Computed values

the CdGeTeO6(11-20) surface (P312, trigonal) (d_slab = 5.1 Å) was studied in HISS, where its calculated band gap equals 3.98 eV.
the Ru2Pt3(10-11) surface (R-3m, rhombohedral) (d_slab = 9.4 Å) was studied in MACE-MPA-0 (machine-learned potential), where its surface energy equals 2.31 J/m2.
Within DD-PBE0, Pt substituting for Te (4-fold site) in Ga2Te5 (I4/m, tetragonal) (substitution level 1/20) is found to have a calculated widest gap near the Fermi level of 1.473 eV and a calculated gap between filled and empty levels of 1.473 eV. Measurements on Ga2Te5 (I4/m) find a smallest direct gap of 1.36 eV (film, optical absorption corrected for scattering).
Within SG4, Hf substituting for Sc (12-fold site) in Sc6ZnSb2 (P-62m, hexagonal) (Hf doping level: 16.7%) is found to have a density of states within about 0.4 eV of the Fermi level of 1.228 states/eV per atom.
Within SCAN, a neutral vacancy on the N sublattice in Al4NP2As (Pmm2, orthorhombic) (relative to the pure elements, supercell of 32 atoms) (remark: doubtful: it includes the strain energy of another functional's geometry) is found to have a formation energy of 3.60 eV.
Si substituting for Al in Heusler NbCo2Al (substitution level 1/8) was studied in PBEsol+DMFT, where its largest lasting moment of a d shell in the paramagnet equals 0.567 μB and its largest instantaneous moment of a d shell equals 1.708 μB.
Within DFT-PBEsol, Ge substituting for As (site 3 of 4) in CoPdAs6 (C2/m, monoclinic) (substitution level 1/24) is found to have a substitution energy of -0.17 eV.
the Ca2Pd6Ga(001) surface (C2/m, monoclinic) (d_slab = 5.9 Å) was studied in MS-PBEl, where its density of states within about 0.2 eV of the Fermi level equals 0.277 states/eV per atom.
Within r2SCAN+rVV10, the (11-20) surface of Mn4AuC2As (P-6m2) (7.4 Å film) is found to have a density of states within about 0.2 eV of the Fermi level of 0.467 states/eV per atom, a spin polarisation near the Fermi level of -2.84 % and a largest spin moment on one atom of 3.488 μB.
Within DFT-PBEsol, NiPt7Sn8 (P-3m1) is found to have a highest zone-centre vibration of the computed cell of 214.4 cm⁻¹ and an energy of mixing from PtSn and NiSn in the P63/mmc structure of 1.672 meV/atom.
Hf2Si (P-62m, hexagonal) was studied in DFT-r2SCAN, where its bulk modulus equals 145 GPa.
Within DFT-HSE06, the (001) surface of Na3HoCl6 (P21/c) (10.1 Å film) is found to have an electron affinity of 2.54 eV.